First-principles data

PbO in Fm-3m by r2SCAN => volume 17.7 Å³/atom; vs measured: PbO (P4/nmm): volume = 19.67 Å³/atom (182 K, diffraction)
ordered Sc0.25Ga0.5Al0.25N in No. 156, at a pressure of 16 GPa by WC => volume 11.2 Å³/atom